In2SeS (space group Pmn21), at 2 GPa by PBE → volume per atom 25 Å³ per atom
diamond-structure metallic lead (space group #227) by PBE → volume per atom 44 Å³ per atom; vs lab value: Pb (Fm-3m): volume 30.32 Å³/atom (diffraction)